Simulation summary

Calculations on Y2TiLi6 in P6/mmm with HSE yield a calculated band gap of 0.00 eV.
With DD-r2SCANH, we obtain for C4H9NO4Se in Pc (+1.6% biaxial strain in the (001) plane, other dimensions held) a calculated band gap of 7.35 eV.
When CeAu2In (Fm-3m) is measured, the volume is 22.28 Å³/atom (diffraction). Calculations on CeAu2In in Fm-3m with SevenNet-0 (machine-learned potential) yield a volume of 22.7 Å³/atom.
With HSE06+D3(BJ), we obtain for CH7N7O4 in Pc ((001) in-plane biaxial strain of -3%, no out-of-plane cell relaxation) (remark: doubtful: the cell isn't fully relaxed) a calculated smallest direct gap of 3.859 eV, a hole mass (harmonic mean over directions) of 4.711 m_e, an energy relative to the unstrained cell of 1.922 meV/atom and a mean in-plane stress, positive in tension of -1.206 GPa.